- rhenium antimonide (ReSb4) (P-1, No. 2), -0.5% (100) biaxial strain: GGA-PBEsol a 6.354 angstrom, b 7.017 angstrom, cell length c 7.064 angstrom, mass density 8.647 g/cm^3, mean NN distance 2.644 angstrom, shortest Re nearest-neighbour distance 2.622 angstrom
- cobalt nickel germanide (CoNiGe2) (Pmc21, No. 26), +1.5% (100) biaxial strain: GGA-PBE a 3.333 angstrom, b 6.039 angstrom, cell length c 5.392 angstrom, mass density 8.043 g/cm^3, mean NN distance 2.350 angstrom, shortest Co nearest-neighbour distance 2.340 angstrom
- Li3VO4 (Pnma), +1.5% uniaxial strain along [001]: r²SCAN a 10.76 angstrom, b 6.282 angstrom, cell length c 5.124 angstrom, mass density 2.604 g/cm^3, mean NN distance 1.802 angstrom, shortest O nearest-neighbour distance 1.712 angstrom
- barium lead zirconium oxide (Ba2PbZrO6) (P4/mmm, No. 123): GGA-PBEsol a 5.960 angstrom, cell length c 4.237 angstrom
- indium antimonide (P4/mmm, No. 123): r²SCAN a 3.069 angstrom, cell length c 12.27 angstrom, mass density 6.796 g/cm^3, mean NN distance 3.019 angstrom; vs expt.: InSb (F-43m): density = 5.78 g/cm³ (300 K)
- TiCrCl6, sheet: GGA-PBEsol a 6.088 angstrom, mean NN distance 2.351 angstrom, thickness excluding van der Waals radii 2.702 angstrom
- CdI2-type MgI2 (P-3m1), -1% biaxial strain in the (0001) plane: PBE+D3(BJ) a 4.080 angstrom, cell length c 6.864 angstrom, mass density 4.668 g/cm^3, mean NN distance 2.899 angstrom, shortest I nearest-neighbour distance 2.899 angstrom, d_max from I to its first coordination shell 2.899 angstrom; vs expt.: unstrained MgI2 (CdI2 type, P-3m1): a = 4.14 Å; unstrained MgI2 (P-3m1): density = 4.43 g/cm³ (observed density)
- ordered Hf0.5Zr0.5Si2 (Pmma, No. 51), +0.5% (010) biaxial strain: GGA-PBE a 3.689 angstrom, b 3.679 angstrom, cell length c 14.77 angstrom, mass density 6.330 g/cm^3, mean NN distance 2.582 angstrom, shortest Si nearest-neighbour distance 2.414 angstrom
- Cd5ZnSSe5 (Cm): r²SCAN a 22.13 angstrom, b 4.244 angstrom, cell length c 7.372 angstrom, mass density 5.359 g/cm^3, mean NN distance 2.552 angstrom, angle between the a and c axes of the conventional cell 109.3 degrees
- Mo3Re7 intermetallic (P3m1, No. 156), 2.5 GPa: GGA-PBEsol a 2.746 angstrom, cell length c 22.61 angstrom, mass density 17.90 g/cm^3, mean NN distance 2.712 angstrom, shortest Mo nearest-neighbour distance 2.746 angstrom, d_max from Mo to its first coordination shell 2.884 angstrom
- ordered W0.25Mo0.75S2 (P-6m2, No. 187), -1.5% axial strain in the [11-20] direction: PBE+D3(BJ) a 3.145 angstrom, cell length c 24.21 angstrom, mass density 5.884 g/cm^3, mean NN distance 2.394 angstrom, shortest Mo nearest-neighbour distance 2.392 angstrom, d_max from Mo to its first coordination shell 2.404 angstrom
- zinc hafnium tin oxide (Zn2HfSnO6) (R3, No. 146), +1.2% (11-20) biaxial strain: GGA-PBEsol a 5.306 angstrom, cell length c 14.36 angstrom, mass density 7.543 g/cm^3, mean NN distance 2.003 angstrom, shortest O nearest-neighbour distance 1.978 angstrom, d_max from O to its first coordination shell 2.360 angstrom
- manganese platinum oxide (MnPt3O8) (C2/m, No. 12): GGA-PBE a 8.948 angstrom, b 6.227 angstrom, cell length c 4.603 angstrom, mass density 9.946 g/cm^3, mean NN distance 1.962 angstrom, angle between the a and c axes of the conventional cell 90.12 degrees
- ordered Zr0.5Ti0.5N (R-3m, No. 166): GGA-PBEsol a 3.105 angstrom, cell length c 15.16 angstrom, mass density 6.576 g/cm^3, mean NN distance 2.169 angstrom
- TiNbAl6 intermetallic (C2/m, No. 12), -1% (100) biaxial strain: DFT-LDA a 9.348 angstrom, b 3.748 angstrom, cell length c 7.503 angstrom, mass density 4.176 g/cm^3, mean NN distance 2.646 angstrom, shortest Ti nearest-neighbour distance 2.633 angstrom
- aluminum gallium phosphide (Al5GaP6) (P31m, No. 157): GGA-PBE a 6.732 angstrom, cell length c 6.386 angstrom, mass density 2.587 g/cm^3, mean NN distance 2.382 angstrom
- ordered CdSe0.5Te0.5 (R-3m, No. 166), +1.2% (0001) biaxial strain: GGA-PBEsol a 4.139 angstrom, cell length c 20.19 angstrom, mass density 7.176 g/cm^3, mean NN distance 2.890 angstrom, shortest Te nearest-neighbour distance 2.991 angstrom, d_max from Te to its first coordination shell 2.991 angstrom
- FePd2Pt intermetallic (Pmmm, No. 47), -1.6% axial strain in the [010] direction: GGA-PBEsol a 2.715 angstrom, b 3.765 angstrom, cell length c 5.494 angstrom, mass density 13.71 g/cm^3, mean NN distance 2.668 angstrom, shortest Pt nearest-neighbour distance 2.715 angstrom
- L21 FeCo2Ge, 2.5 GPa: GGA-PBE a 5.710 angstrom, mass density 8.788 g/cm^3, mean NN distance 2.473 angstrom, shortest Ge nearest-neighbour distance 2.473 angstrom, d_max from Ge to its first coordination shell 2.473 angstrom, relative volume variation -1.305 %; vs expt.: FeCo2Ge (Heusler, Fm-3m) at ambient pressure: a = 5.738 Å
- W2Mo2S7Te (P3m1, No. 156), +1.5% (0001) biaxial strain: PBE+D3(BJ) a 3.238 angstrom, cell length c 24.51 angstrom, mass density 6.801 g/cm^3, mean NN distance 2.443 angstrom, shortest W nearest-neighbour distance 2.425 angstrom, d_max from W to its first coordination shell 2.426 angstrom
- 21R-silicon carbide, -1% (0001) biaxial strain: GGA-PBEsol a 3.050 angstrom, cell length c 53.01 angstrom, mass density 3.274 g/cm^3, mean NN distance 1.872 angstrom, shortest Si nearest-neighbour distance 1.872 angstrom, d_max from Si to its first coordination shell 1.892 angstrom; vs expt.: unstrained SiC (21R, R3m): a = 3.073, c = 52.78 Å; unstrained SiC (α (hexagonal), P63mc): density = 3.21 g/cm³
- rubidium vanadium manganese oxide (RbVMnO6) (Imma, No. 74): DFT-LDA a 6.734 angstrom, b 6.904 angstrom, cell length c 9.638 angstrom, mass density 4.259 g/cm^3, mean NN distance 1.927 angstrom
- hafnium zirconium titanium silicide (HfZrTi2Si4) (Pm, No. 6), +3% (010) biaxial strain: GGA-PBEsol a 5.274 angstrom, b 3.610 angstrom, cell length c 6.868 angstrom, mass density 6.067 g/cm^3, mean NN distance 2.534 angstrom, shortest Zr nearest-neighbour distance 2.714 angstrom
- hafnium tungsten oxide (HfWO5) (Pm, No. 6), +3% (100) biaxial strain: GGA-PBEsol a 3.846 angstrom, b 3.906 angstrom, cell length c 6.743 angstrom, mass density 7.409 g/cm^3, mean NN distance 1.914 angstrom, shortest W nearest-neighbour distance 1.790 angstrom
- chromium indium tin germanide (Cr10In2SnGe3) (Fmm2, No. 42): GGA-PBE a 4.847 angstrom, b 14.46 angstrom, cell length c 13.85 angstrom
- NbMoReWS8 (Pmm2, No. 25), -2% (010) biaxial strain: r²SCAN+D3(BJ) a 3.172 angstrom, b 12.01 angstrom, cell length c 5.437 angstrom, mass density 6.539 g/cm^3, mean NN distance 2.392 angstrom, shortest W nearest-neighbour distance 2.400 angstrom
- indium gallium aluminum oxide (InGa2AlO6) (R3, No. 146), +0.5% (0001) biaxial strain: GGA-PBE a 5.158 angstrom, cell length c 13.77 angstrom, mass density 5.923 g/cm^3, mean NN distance 1.961 angstrom, shortest Al nearest-neighbour distance 1.939 angstrom, d_max from Al to its first coordination shell 1.966 angstrom
- LiCaAlF6 (P-31c), +1% biaxial strain in the (0001) plane: GGA-PBE a 5.123 angstrom, cell length c 9.669 angstrom, mass density 2.841 g/cm^3, mean NN distance 1.912 angstrom, shortest F nearest-neighbour distance 1.835 angstrom, d_max from F to its first coordination shell 2.053 angstrom; vs expt.: unstrained LiCaAlF6 (P-31c): a = 5.008, c = 9.643 Å; unstrained LiCaAlF6 (trigonal, P-31c): density = 2.99 g/cm³ (300 K)
- Al2BN3 (P3m1, No. 156), 6 GPa: r²SCAN a 2.925 angstrom, cell length c 14.19 angstrom, mass density 3.373 g/cm^3, mean NN distance 1.706 angstrom, shortest N nearest-neighbour distance 1.509 angstrom, d_max from N to its first coordination shell 1.877 angstrom
- rubidium nickel chloride (P63/mmc, No. 194), -1% axial strain in the [0001] direction: r²SCAN a 6.981 angstrom, cell length c 5.825 angstrom, mass density 3.384 g/cm^3, mean NN distance 2.617 angstrom, shortest Ni nearest-neighbour distance 2.398 angstrom, d_max from Ni to its first coordination shell 2.398 angstrom; vs expt.: unstrained RbNiCl3 (P63/mmc): a = 6.95, c = 5.9 Å (298 K)
- cubic BaFeO3 (Pm-3m), spins ferromagnetic: GGA-PBEsol a 3.907 angstrom, mass density 6.717 g/cm^3, mean NN distance 2.115 angstrom; vs expt.: BaFeO3 (cubic perovskite, Pm-3m): a = 3.97 Å (powder); BaFeO3 (perovskite type): density = 6.303 g/cm³ (X-ray cell volume)
- GdOs3Pb2 intermetallic (P6/mmm, No. 191), 3 GPa: GGA-PBEsol a 5.609 angstrom, cell length c 4.367 angstrom, mass density 15.94 g/cm^3, mean NN distance 2.805 angstrom, mean bond length between the Gd site and its 18 nearest neighbours 3.449 angstrom